First-principles data

We ran r²SCAN on L11 PtPd (R-3m) and found that its softest optical mode frequency at q = 0 (negative if unstable) is 102.0 cm-1.
When LuSc$_{2}$Ga$_{2}$N$_{5}$ (#166) is calculated with HSE, the calculated band gap is 2.0 eV.
We ran PET-OMat-S (machine-learned potential) on LiCaAs (#187) and found that its Voigt–Reuss–Hill shear modulus is 26.40 GPa, its VRH-averaged elastic modulus E is 65.39 GPa, its elastic stiffness coefficient c$_{11}$ is 96.41 GPa, its elastic stiffness coefficient c$_{12}$ is 29.22 GPa, its elastic stiffness coefficient c$_{13}$ is 8.69 GPa and its elastic stiffness coefficient c$_{33}$ is 91.56 GPa.
We ran GGA-PBEsol on hexagonal perovskite Ba$_{5}$Ta$_{4}$O$_{15}$ (+1.6% strain along [1$\bar{1}$00], no Poisson relaxation) and found that its ΔE vs. the undeformed cell is 2.704 meV per atom and its σ (uniaxial, tension positive) is 3.756 GPa.
We ran HSE on Cd$_{4}$Hg$_{2}$S$_{3}$Te$_{2}$Se (#8) (remark: doubtful: it includes the strain energy of another functional's geometry) and found that its ΔH$_{mix}$ relative to Cd$_{4}$Hg$_{2}$S$_{3}$Te$_{3}$ (Cm) and Cd$_{4}$Hg$_{2}$S$_{3}$Se$_{3}$ (Cm) is 8.845 meV per atom.
When Ni$_{3}$Sn$_{4}$ (#12) (pressure: 20 GPa) is calculated with r²SCAN, the mean atomic volume is 16 A^3/atom. In experiments on Ni3Sn4 (C2/m) at ambient pressure, the volume is 17.86 Å³/atom (diffraction).
We ran GGA-PBEsol on CaPd$_{2}$Sb (#166) and found that its room-temperature resistivity is 28 μΩ-cm.
When fluorite-type LuH$_{2}$ (#225) is calculated with HISS, the D(E) averaged from about 0.2 eV below to about 0.2 eV above E$_{F}$ is 0.155 states/eV per atom and the average band velocity magnitude at E$_{F}$ is 9.012 10⁵ m/s.
We ran DFT-LDA on LiSiNO (#59) (remark: doubtful) and found that its directionally averaged hole effective mass (harmonic mean) is 0.720 m₀.
When cinnabar CdTe (#152) ((10$\bar{1}$0)-plane biaxial strain: +2.4%, cell clamped out of plane) is calculated with PET-MAD-S 1.6 (machine-learned potential) (remark: without LO-TO splitting), the highest phonon wavenumber at q = 0 (without LO–TO splitting) is 141 cm-1. In experiments on unstrained CdTe (F-43m), the highest zone-centre phonon is 141 cm⁻¹ (Raman scattering).
When MgHg$_{4}$SeTe$_{4}$ (#44) (pressure: 4 GPa) is calculated with LC-ωPBE, the mean atomic volume is 30 A^3/atom.
We ran r²SCAN on Li$_{2}$InAlSeS$_{3}$ (#1) and found that its volumetric mass density is 3.109 g cm⁻³, its mean NN distance is 2.349 angstrom, its a is 5.683 angstrom, its lattice parameter b is 5.741 angstrom, its unit-cell edge length c is 6.728 angstrom and its mean bond length at the Se site for 4-fold coordination is 2.512 angstrom.
We ran r²SCAN on ordered Cd$_{0.25}$Hg$_{0.75}$Te (#160) (pressure: 0.5 GPa) and found that its mean atomic volume is 35 A^3/atom.
When HfTi$_{3}$C$_{2}$N$_{2}$ (#47) is calculated with r2SCAN+SOC, the ΔH$_{f}$ is -1.5 eV/atom.
When Al$_{2}$Cu (#141) is calculated with GGA-PBEsol, the D(E) averaged from about 0.2 eV below to about 0.2 eV above E$_{F}$ is 0.332 states/eV per atom and the relative energy vs. the I4/mcm polymorph is 73.34 meV per atom.
When ordered CaS$_{0.25}$Se$_{0.75}$ (#47) is calculated with r²SCAN (remark: without LO-TO splitting), the highest phonon wavenumber at q = 0 (without LO–TO splitting) is 252 cm-1.
When Ti$_{4}$InC$_{2}$As (#187) is calculated with GGA-PBEsol, the bulk elastic modulus is 155 GPa.
We ran HSE on Pt$_{2}$CuLi (#47) (remark: without LO-TO splitting) and found that its highest phonon wavenumber at q = 0 (without LO–TO splitting) is 417 cm-1.
We ran r2SCAN+SOC on AgIn$_{3}$Sb$_{2}$Te$_{2}$ (#115) (remark: doubtful: it includes the strain energy of another functional's geometry) and found that its ΔH$_{f}$ is -0.3 eV/atom.
We ran r²SCAN on La2CdAl7 (P4mm) and found that its mean atomic volume is 22 A^3/atom.
When ordered GaSe$_{0.25}$S$_{0.75}$ (#8) is calculated with rVV10, the ΔH$_{f}$ is -0.7 eV/atom.
We ran GLLB-SC on SrCd$_{2}$F$_{6}$ (#162) and found that its calculated band gap is 7.7 eV.
We ran DFT-LDA on Si3P4 (Fd-3m) and found that its ΔH$_{f}$ is 0.0 eV/atom.
We ran PET-OMat-S+D3(BJ) (machine-learned potential) on ordered Rb$_{0.5}$Li$_{2.5}$Bi (#156) and found that its mean atomic volume is 25 A^3/atom.